[EAM (force field)] TiAl2 in Cmmm, -1% biaxial strain in the (100) plane: atomic volume = 16.4 Å³/atom; vs observed: unstrained TiAl2 (Cmmm): volume 16.09 Å³/atom (diffraction)
[HSE06] Zn2GeO4 in Cmmm, keeping the Zn2SnO4 lattice: mean nearest-neighbour (NN) spacing = 1.946 angstrom, mean Ge-site bond distance (CN = 6) = 2.009 angstrom
[SevenNet-l3i5 (machine-learned potential)] Y2La2ON3 in Pm: G_Hill = 67.88 GPa, E_Hill = 175.4 GPa, Poisson's ratio from the Hill-averaged bulk and shear moduli = 0.292, longitudinal wave speed c_L in a polycrystal = 5.953 km s⁻¹, transverse acoustic velocity v_T in polycrystalline form = 3.226 km s⁻¹, θ_D from the mean sound velocity = 422.3 K
[MS1] TiFeO3 in R3c: mean density of states in a window of roughly ±0.2 eV centred on E_F = 0.497 states/eV per atom, largest on-site spin moment = 3.600 μ_B; vs observed: TiFeO3 (ilmenite, R-3): ordered moment 4 μB (for Fe)
[SCAN+rVV10] Na2AsF5 in I4mm: average electron effective mass = 0.99 m_e
[HSE06+D3(BJ)] ordered Si0.5Ge0.5S2 in I4_1/a: computed band-gap energy = 2.28 eV
[MS2] Ba3CaAg4Sn4 in C2 (remark: doubtful: it includes the strain energy of another functional's geometry): ΔH_mix relative to BaAgSn (Imm2) and CaAgSn (Imm2) = 12.20 meV/atom
[rev-vdW-DF2] LiScAuAl in F-43m (remark: without LO-TO splitting): highest phonon wavenumber at q = 0 (without LO–TO splitting) = 372 cm-1
[HSE06] CsHO in Cmc2_1, (001) in-plane biaxial strain of -3%: computed smallest direct gap = 5.453 eV, E_strain = 2.887 meV/atom, avg. in-plane stress (+ = tension) = -0.785 GPa
[r2SCAN] ZnO in P42/mnm, +0.8% uniaxial strain along [001]: length of lattice vector a = 5.508 angstrom, c-axis length = 3.278 angstrom, ρ = 5.435 g cm⁻³, mean nearest-neighbour (NN) spacing = 1.945 angstrom, distance from zinc to the closest atom in its first coordination shell = 1.945 angstrom, longest Zn–neighbour distance in the first coordination sphere = 2.013 angstrom; vs observed: unstrained ZnO (phase not stated): density 5606 kg/m³ (hexagonal)
[r2SCAN] Ba2Nb2O7 in C2/m, +3% uniaxial strain along [010], other dimensions held (remark: without LO-TO splitting): highest phonon wavenumber at q = 0 (without LO–TO splitting) = 885 cm-1
[LDA] Sr2AgGa in Fm-3m: lowest optical-branch frequency at the BZ center (negative for an imaginary mode) = 64.65 cm-1
[HSE06] Cs2RbAsF6 in Fm-3m, +0.8% strain applied along the [110] axis: computed band-gap energy = 5.74 eV
[r2SCAN+SOC] TlMgGaCl6 in P312: m_h* (harmonic average over directions) = 0.728 m_e
[PBEsol] TaW3 in P2/m: E_form = -0.08 eV/atom
[r2SCAN] CaAg2TiS4 in I-4: m_h* (harmonic average over directions) = 1.222 m_e
[HSE06] Ag2Ga2S3Te in C2, (010) in-plane biaxial strain of +0.75%: length of lattice vector a = 12.27 angstrom, length of lattice vector b = 5.780 angstrom, c-axis length = 6.092 angstrom, ρ = 5.019 g cm⁻³, mean nearest-neighbour (NN) spacing = 2.409 angstrom, distance from silver to the closest atom in its first coordination shell = 2.569 angstrom
[r2SCAN] CuInTe2 in R3m: ρ = 5.944 g cm⁻³, mean nearest-neighbour (NN) spacing = 2.645 angstrom, length of lattice vector a = 4.394 angstrom, c-axis length = 21.73 angstrom, minimum pair distance r_min around Cu sites = 2.582 angstrom; vs observed: CuInTe2 (chalcopyrite, I-42d): density 6 g/cm³
[r2SCAN] Li2CdSnSe2Te2 in C2 (remark: without LO-TO splitting): highest phonon wavenumber at q = 0 (without LO–TO splitting) = 347 cm-1
[r2SCAN+SOC] Ta2Cu2In in I4/mmm: mean density of states in a window of roughly ±0.2 eV centred on E_F = 0.929 states/eV per atom
[r2SCAN+D3(BJ)-ATM] cubic perovskite LaAlO3: maximum phonon frequency at Γ (simulation cell) = 793.5 cm-1
[r2SCAN] ordered Mg0.25Cd0.75O in Pmmm (remark: without LO-TO splitting): highest phonon wavenumber at q = 0 (without LO–TO splitting) = 504 cm-1
[HSE06] SrNi2Al3 in P6/mmm: E_form = -0.42 eV/atom
[HSE06] PbBiO2F in P21/m: atomic volume = 18.4 Å³/atom